DFT results

We ran AM05 on cubic perovskite SrTiO3 ((001) in-plane biaxial strain of -0.75%) (remark: doubtful) and found that its harmonic average of the effective mass of holes over crystal directions is 1.159 m_0. We ran DFT-PBE on Cd3S2Te [I-4m2] and found that its modulus of rigidity (Hill average) is 15.41 GPa, its E_VRH is 41.58 GPa, its elastic stiffness constant C11 is 73.49 GPa, its elastic stiffness constant C12 is 26.56 GPa and its elastic stiffness constant C13 is 39.58 GPa. When double perovskite Ba2ScTaO6 [Fm-3m] is calculated with DFT-PBEsol, the V/N is 13.7 Å3/atom. We ran DFT-r2SCAN on Cd2HgS3 [I-4m2] ((001) in-plane biaxial strain of +2%) and found that its a-axis lattice constant is 4.262 Å, its lattice constant c is 17.10 Å, its crystal density is 5.576 g/cc, its average nearest-neighbor distance is 2.559 Å, its smallest first-neighbour distance of cadmium is 2.555 Å and its distance from Cd to its farthest first-shell neighbor is 2.558 Å. When a two-dimensional (2D) nanosheet of MnPTe3 (in-plane strain: -1.5%, biaxial) is calculated with DFT-PBEsol, the WF is 4.20 eV. When CdI2-type SnSe2 (ε = +3% along [1-100], all other strain components zero) is calculated with PBE+D3(BJ), the average nearest-neighbor distance is 2.738 Å, the smallest first-neighbour distance of tin is 2.738 Å and the distance from Sn to its farthest first-shell neighbor is 2.774 Å. We ran PBE+D4 on MgZn3O4 [P-43m] (uniaxial strain ε = -1.5% along [001]) and found that its theoretical energy band gap is 1.21 eV. In the lab, Mg0.25Zn0.75O (alloy, wurtzite, P63mc) shows a band gap of 3.8 eV (film, 300 K, optical absorption). We ran DFT-PBEsol on LaH2Cl [P6/mmm] (remark: without LO-TO splitting) and found that its highest optical phonon frequency at Γ is 1153 1/cm. We ran DFT-PBE on cubic SnO2 [Pa-3] and found that its V/N is 11.4 Å3/atom. In experiments on SnO2 (P42/mnm), the volume is 11.91 Å³/atom (diffraction). When Ga8Te3Se3S2 [Pm] is calculated with PET-OMAD-S+D3(BJ) (machine-learned potential), the compression modulus is 37 GPa. When Sb4S3Te3 [P2/m] is calculated with PBE+D3(BJ), the V/N is 27.5 Å3/atom. We ran DFT-PBEsol on MoPdGe [P4/nmm] and found that its N(E) within ~0.2 eV of E_F is 0.638 states/eV per atom. We ran DFT-PBEsol on ScBAlN3 [P3m1] and found that its crystal density is 3.414 g/cc, its average nearest-neighbor distance is 1.762 Å, its a-axis lattice constant is 3.039 Å, its lattice constant c is 7.588 Å and its mean bond length between the B site and its 4 nearest neighbours is 1.751 Å. We ran PW91 on HfTi2Ta3N6 [Pmm2] (uniaxial strain ε = -1.5% along [001]) and found that its theoretical energy band gap is 0.00 eV. When Si6O [P-31m] is calculated with r2SCAN+rVV10, the N(E) within ~0.2 eV of E_F is 0.332 states/eV per atom. When CaCdPb [P-62m] (uniaxial strain ε = +1% along [1-100]) is calculated with MACE-MPA-0 (machine-learned potential), the energy difference ΔE with respect to the unstrained lattice is 0.292 meV atom⁻¹ and the uniaxial stress (tension positive) is 0.330 GPa. When BeCd2MgSe4 [Pmm2] is calculated with DFT-PBEsol, the harmonic average of the effective mass of holes over crystal directions is 0.286 m_0. We ran PBEsol+D3(BJ) on ZnSiN2 [R3m] and found that its V/N is 10.3 Å3/atom. When Al2NP [R3m] (uniaxial strain ε = +2% along [1-100]) is calculated with DFT-PBEsol (remark: without LO-TO splitting), the highest optical phonon frequency at Γ is 639 1/cm. We ran DFT-PBEsol on Ni2PdSn [Fm-3m] (lattice parameters set to Ni2CuSn values) and found that its average nearest-neighbor distance is 2.553 Å and its mean bond length between the Pd site and its 8 nearest neighbours is 2.553 Å. When ThGeSe [I4/mmm] is calculated with DFT-PBEsol, the elastic stiffness constant C44 is 55.44 GPa, the polycrystalline Poisson's ratio ν (Hill average) is 0.267, the polycrystalline longitudinal elastic wave velocity v_l is 4.351 km s⁻¹, the transverse sound velocity v_t of the polycrystalline aggregate is 2.454 km s⁻¹ and the Debye temperature Θ_D from the average sound velocity is 284.4 K. When HgBa2CuO4 [P4/mmm] ((001) in-plane biaxial strain of -3%) is calculated with DFT (LDA), the ε_⊥ (normal to the (001) plane) is 2.214 %. We ran PET-OMat-S (machine-learned potential) on MnFeGaAs [P2_1] ((010) in-plane biaxial strain of +1.5%) and found that its V/N is 13.6 Å3/atom. When CuScTe2 [R-3m] is calculated with PET-OMAD-S (machine-learned potential), the V/N is 23.2 Å3/atom.